Simulation summary

SCC-DFTB (tight binding) gives Ag (external pressure of 6 GPa) a mean atomic volume of 18.3 Å3/atom. When Ag (Fm-3m) at ambient pressure is measured, the volume is 17.06 Å³/atom (diffraction). PET-OMat-S (machine-learned potential) predicts that La$_{3}$Ni$_{2}$ [R$\bar{3}$] has a mean atomic volume of 25.5 Å3/atom. r2SCAN+D3(BJ)+SOC gives Ag$_{6}$InSn [Pmm2] (+1.5% biaxial strain parallel to (100)) a mean atomic volume of 19.0 Å3/atom. DFT-r2SCAN gives K$_{3}$ClI$_{2}$ [P$\bar{3}$m1] a mean atomic volume of 39.7 Å3/atom. DFT-PBEsol predicts that MgTiO$_{3}$ [C2/m] has a mean atomic volume of 11.5 Å3/atom. When MgTiO3 (R-3) is measured, the volume is 10.26 Å³/atom (diffraction). DFT (LDA) gives AgLi$_{2}$CuS$_{2}$ [P$\bar{6}$m2] a mean atomic volume of 15.1 Å3/atom. PET-MAD-S 1.6 (machine-learned potential) predicts that TaW [Imma] has a mean atomic volume of 16.9 Å3/atom. optB88-vdW predicts that HfW2CN2 [P3m1] has a mean atomic volume of 10.8 Å3/atom. PW91 predicts that HfZrTi$_{2}$N$_{4}$ [Cmmm] (+3% biaxial strain parallel to (001)) has a mean atomic volume of 11.4 Å3/atom. PBE+U gives EuSrNb$_{4}$O$_{12}$ [Amm2] a mean atomic volume of 14.4 Å3/atom. PET-OMat-S (machine-learned potential) gives SiC$_{7}$ [P$\bar{4}$3m] (+0.8% biaxial strain parallel to (001)) a mean atomic volume of 7.0 Å3/atom. rigid-ion Morse (force field) gives ZrSi$_{3}$O$_{8}$ [P3] a mean atomic volume of 18.9 Å3/atom.